First-principles data

CuBeF4 (P2_1/c) | PBEsol+U (remark: without LO-TO splitting) | ω_max(Γ): 871 1/cm
NaSnP (R3m) | r2SCAN (remark: without LO-TO splitting) | ω_max(Γ): 314 1/cm
Tl2SnAs2Se6 (P-3) | r²SCAN+rVV10 (remark: without LO-TO splitting) | ω_max(Γ): 276 1/cm
RbAuS2 (P4/mbm) | r²SCAN+rVV10 (remark: without LO-TO splitting) | ω_max(Γ): 333 1/cm
Na6MgCl8 (Fm-3m) | r2SCAN (remark: without LO-TO splitting) | ω_max(Γ): 279 1/cm
Th2Si(P2O7)3 (P-3c1) | r2SCAN (remark: without LO-TO splitting) | ω_max(Γ): 1286 1/cm
Cu2GaAlSe2S2 (C2) | r2SCAN (remark: without LO-TO splitting) | ω_max(Γ): 417 1/cm
YAlAc2O6 (Fm-3m) | r2SCAN (remark: without LO-TO splitting) | ω_max(Γ): 774 1/cm
LiBiSe2 (I41/amd) | r²SCAN+rVV10 (remark: without LO-TO splitting) | ω_max(Γ): 189 1/cm
KCa(CO3)F (potassium calcium carbonate fluoride) (P-6m2) | r2SCAN (remark: without LO-TO splitting) | ω_max(Γ): 1474 1/cm
RbMg2GaF6 (R3m) | r2SCAN (remark: without LO-TO splitting) | ω_max(Γ): 476 1/cm
KLu2F7 (Cmmm) | r2SCAN (remark: without LO-TO splitting) | ω_max(Γ): 536 1/cm
Tl2PbMo2O8 (R-3m) | r²SCAN+rVV10 (remark: without LO-TO splitting) | ω_max(Γ): 923 1/cm
Ba(OH)F (Pmn21) | r2SCAN (remark: without LO-TO splitting) | ω_max(Γ): 3638 1/cm
CuBC4N4 (copper(I) tetracyanoborate) (P-43m) | r2SCAN (remark: without LO-TO splitting) | ω_max(Γ): 2315 1/cm
KB2F7 (C2) | r2SCAN (remark: without LO-TO splitting) | ω_max(Γ): 1225 1/cm
In2GaAlP4 (I-4) | r2SCAN (remark: without LO-TO splitting) | ω_max(Γ): 431 1/cm
delafossite YCuO2 (R-3m) | r2SCAN (remark: without LO-TO splitting) | ω_max(Γ): 679 1/cm
KAuS (Cmcm) | r2SCAN (remark: without LO-TO splitting) | ω_max(Γ): 325 1/cm
cubic perovskite barium metasilicate | HSE06 (remark: without LO-TO splitting) | ω_max(Γ): 543 1/cm
Pb2SnBrF5 (P4mm) | r²SCAN+rVV10 (remark: without LO-TO splitting) | ω_max(Γ): 387 1/cm
Li4SrP2 (R-3m) | r2SCAN (remark: without LO-TO splitting) | ω_max(Γ): 452 1/cm
lithium niobate-type magnesium titanate | r2SCAN (remark: without LO-TO splitting) | ω_max(Γ): 797 1/cm; vs expt.: MgTiO3 (R-3): highest zone-centre phonon 714 cm⁻¹ (powder, 293 K, Raman spectroscopy)
Pb2AlTaO6 (Fm-3m) | r2SCAN (remark: without LO-TO splitting) | ω_max(Γ): 832 1/cm
SrLa4Ti4O15 (P-3c1) | r2SCAN (remark: without LO-TO splitting) | ω_max(Γ): 784 1/cm
MgCuSb (F-43m) | r²SCAN+rVV10 (remark: without LO-TO splitting) | ω_max(Γ): 246 1/cm
NaLiRa2F6 (Fm-3m) | r²SCAN+rVV10 (remark: without LO-TO splitting) | ω_max(Γ): 415 1/cm
Pb2Bi2HgSe5 (R-3m) | r2SCAN (remark: without LO-TO splitting) | ω_max(Γ): 168 1/cm
Ra2MgF6 (I4/mmm) | r2SCAN (remark: without LO-TO splitting) | ω_max(Γ): 554 1/cm
NaBBr4 (I-42m) | r²SCAN+rVV10 (remark: without LO-TO splitting) | ω_max(Γ): 575 1/cm
CsPbF3 (cesium lead fluoride) (Amm2) | r²SCAN+rVV10 (remark: without LO-TO splitting) | ω_max(Γ): 225 1/cm
Cs2SnP2 (Ibam) | r²SCAN+rVV10 (remark: without LO-TO splitting) | ω_max(Γ): 333 1/cm